Computed values

In experiments on unstrained InGaO3 (P63/mmc), the volume is 11.42 Å³/atom (diffraction). InGaO3 (space group R32) (-1% biaxial strain in the (0001) plane) was studied in PET-MAD-S 1.6 (machine-learned potential), where its atomic volume equals 11.0 Å^3/atom.